First-principles data

iron(II) thiocyanate in C2/m | DFT-HSE06 | calculated bandgap energy: 2.92 eV [experiment: band gap = 3.2 eV (powder, diffuse reflectance)]
SnMgTl2Te4 in C2/c | G0W0 with spin-orbit coupling | calculated bandgap energy: 0.85 eV
beta-B2O3 in Cmc21 | r2SCANh | calculated bandgap energy: 10.42 eV [experiment: B2O3 (phase not stated): band gap = 9.0 eV]
Al2HfS5 in C2/m | r2SCAN+rVV10 | calculated bandgap energy: 1.90 eV
GaCoBiO6 in P2_1 | r2SCAN+U+rVV10 | calculated bandgap energy: 0.53 eV
HfMnZn2 in Fm-3m | DFT-r2SCAN | calculated bandgap energy: 0.00 eV
InCdMgCuSe4 in Pc | DD-r2SCANH with spin-orbit coupling | calculated bandgap energy: 1.67 eV
EuTa2S6 in P-3 | DFT-r2SCAN | calculated bandgap energy: 0.22 eV
Pt5Sr3Ba in Cmc2_1 | DFT-r2SCAN | calculated bandgap energy: 0.00 eV
manganese nitrate in Pa-3 | r2SCAN+U | calculated bandgap energy: 3.12 eV
PtLiSb in P4_2/mmc | DFT-r2SCAN | calculated bandgap energy: 0.00 eV
CaB2O4 in P21/c, start: r²SCAN | GW (G₀W₀@r2SCAN) | calculated bandgap energy: 9.97 eV
RuErSr2O6 in P2_1/c | DFT-HSE06 (remark: 4f levels left out) | calculated bandgap energy: 2.35 eV
ZnFeBaAs2 in P4/nmm | revTPSS | calculated bandgap energy: 0.00 eV
MoNbAlO7 in P2_12_12 | r2SCAN+rVV10 | calculated bandgap energy: 2.26 eV
ZrZnTe3 in Pc | r2SCAN+rVV10 | calculated bandgap energy: 0.00 eV
vacancy-ordered double perovskite cesium hexachlorostannate in Fm-3m | DFT-HSE06 | calculated bandgap energy: 4.03 eV [experiment: band gap = 3.9 eV (vacancy-ordered double perovskite)]
gold monoselenide in C2/m | HSE06 with spin-orbit coupling | calculated bandgap energy: 0.47 eV [experiment: band gap = 0.7 eV (β, bulk)]
ReWN2 in P6_3/mmc | DFT-HSE06 | calculated bandgap energy: 0.00 eV
Mg4Bi2O9 in P-3c1 | DFT-r2SCAN | calculated bandgap energy: 1.85 eV
ZrBa2PoO6 in Fm-3m | DFT-HSE06 | calculated bandgap energy: 3.99 eV
BaSb2 in P21/m | HSE06 with spin-orbit coupling | calculated bandgap energy: 0.00 eV
SnTiO4 in Cmmm | DFT-HSE06 | calculated bandgap energy: 3.40 eV
Na2TeI6 in P21/c | r2SCAN+rVV10 | calculated bandgap energy: 1.92 eV